DFT results

Crystal & Space group & System & experiment & Theory & Remark & Result \\
\hline
half-Heusler TiIrAs & F-43m & - & - & TASK & - & hole effective mass m$_h$* harmonically averaged over directions 0.378 m_e \\
V5WC3 & P3m1 & - & - & MACE-MPA-0 (machine-learned potential) & - & C44 68.80 GPa; ν (Hill average) 0.337; longitudinal sound velocity v$_l$ (polycrystalline) 6.920 km/s; transverse acoustic velocity v$_T$ in polycrystalline form 3.432 km/s; θ$_D$^el 512.7 K \\
Ca2AuCu & Fm-3m & - & - & vdW-DF-cx & - & C44 37.37 GPa; ν (Hill average) 0.291; longitudinal sound velocity v$_l$ (polycrystalline) 3.842 km/s; transverse acoustic velocity v$_T$ in polycrystalline form 2.084 km/s; θ$_D$^el 246.2 K \\
orthorhombic As1 Bi1 Fr4 Sb4 & Fmm2 & - & - & DFT (r2SCAN) & - & E$_f$ -0.46 eV/atom \\
tetragonal Ga1 P2 Y1 & P$\bar{4}$m2 & - & - & DFT (LDA) & - & mean atomic volume 24.4 Å3/atom \\
rhombohedral Au1 Ni5 Sn6 & R$\bar{3}$ & at 12 GPa & - & DFT-PBEsol & - & density of states within about 0.4 eV of the Fermi energy 0.427 states/eV per atom \\
tetragonal Cs1 Cu1 I2 & P4/nmm & - & - & hybrid DFT (HSE06) & - & E$_f$ -1.04 eV/atom \\
monoclinic Cl2 I1 Na1 & C2/c & - & - & DD-RSH-CAM & - & calculated band-gap energy 4.16 eV \\
monoclinic In1 Sb1 Te4 & C2/m & - & - & PET-OMAD-S (machine-learned potential) & without LO-TO splitting & highest optical phonon frequency at Γ 160 cm^-1 \\
trigonal Al6 C6 Ca1 Mg2 & P$\bar{3}$1m & - & - & OFR2 & - & hole effective mass m$_h$* harmonically averaged over directions 0.661 m_e; mixing energy relative to MgAl$_2$C$_2$ and CaAl$_2$C$_2$ in the P$\bar{3}$m1 structure 17.55 meV per atom \\
monoclinic O4 Ru1 & C2/c & - & - & r²SCAN+D3(BJ)-ATM+SOC & - & mean atomic volume 14.9 Å3/atom \\
W2VSi2C5 & P3m1 & - & - & optB88-vdW & - & density of states within about 0.2 eV of the Fermi energy 0.380 states/eV per atom \\
tetragonal Ga1 In1 Zr2 & P4/mmm & - & - & DFT (r2SCAN) & - & E$_f$ -0.53 eV/atom \\
orthorhombic Br3 Ca1 In1 & Cmcm & - & - & DFT (LDA) & - & calculated band-gap energy 2.57 eV \\
rhombohedral Cu1 Te1 & R3m & - & Cu1 Te1 (Pmmn): density 7.1 g/cm³ & DFT (r2SCAN) & - & density ρ 7.381 g/cm^3; nearest-neighbor distance averaged over all atoms 2.655 Å; unit cell dimension a 10.88 Å; c lattice constant 3.772 Å; average Cu-site bond length (7 nearest neighbors) 2.677 Å \\
tetragonal Hf1 N2 S1 Ti1 & I4mm & +0.5% biaxial strain in the (001) plane & - & DFT (r2SCAN) & - & strain-induced change in total energy 0.605 meV per atom; mean in-plane stress σ$_∥$ (positive = tensile) 1.073 GPa \\
rhombohedral As1 Ga7 Sb6 & R3m & - & - & DFT-PBEsol & - & C33 108.3 GPa; C44 28.64 GPa; ν (Hill average) 0.252; calculated Vickers hardness (empirical relation) 4.795 GPa; longitudinal sound velocity v$_l$ (polycrystalline) 4.160 km/s; transverse acoustic velocity v$_T$ in polycrystalline form 2.394 km/s \\
orthorhombic Si4 Ta3 Ti3 & Amm2 & - & - & DFT-PBEsol & - & θ$_D$^el 496.5 K \\
orthorhombic Cd1 Hg3 Te4 & Pmm2 & - & - & hybrid DFT (HSE06) & - & calculated minimum direct band gap 0.255 eV \\
YCo4Ga & F-43m & -2% uniaxial strain along [001] & unstrained YCo4Ga (alloy, P6/mmm): saturation moment per atom 0.7167 μB (4 K, magnetisation to 9 T) & AM05 & - & magnetic moment 0.75 μB/atom \\
tetragonal Ag1 Al2 Na1 S4 & I$\bar{4}$ & - & - & DFT-PBEsol & - & θ$_D$^el 280.1 K \\
hexagonal Si1 Sn1 & P$\bar{6}$m2 & +1% biaxial strain in the (0001) plane & - & hybrid DFT (HSE06) & - & calculated minimum direct band gap 0.569 eV \\
L10 NiFe & P4/mmm & -3% uniaxial strain along [100] & - & DFT (LDA) & doubtful & strain-induced change in total energy 11.78 meV per atom \\
layered hexagonal MgMoN$_2$ & - & - & - & DD-r²SCANH & - & calculated minimum direct band gap 2.248 eV \\